With r²SCAN, we obtain for intermetallic Hf2FeIr in P4/mmm, tetragonal a nearest-neighbour Hf–Fe distance of 2.74 Å and a nearest-neighbour Hf–Ir distance of 2.82 Å.
Measurements on Ba3FeS5 (Pnma) find a volume of 27.94 Å³/atom (diffraction). With r2SCAN+rVV10, we obtain for the barium iron sulfide Ba3FeS5 in Pnma, orthorhombic a volume per atom of 27 Å³/atom.